DFT results

PBEsol predicts that ordered Ga0.5Al0.5Sb (P-4m2) (at 2 GPa) has a lattice parameter a of 4.296 Å, a unit-cell parameter c of 6.062 Å, a density of 5.049 g/cm3, an average nearest-neighbor distance of 2.626 Å, a min. Ga–1NN distance of 2.622 Å and a first-shell Ga bond distance (max.) of 2.622 Å.
As measured, ZnAl2Se4 (I-4) has a volume of 23.58 Å³/atom (diffraction). LDA gives defect chalcopyrite ZnAl2Se4 a volume of 22.9 Å3/atom.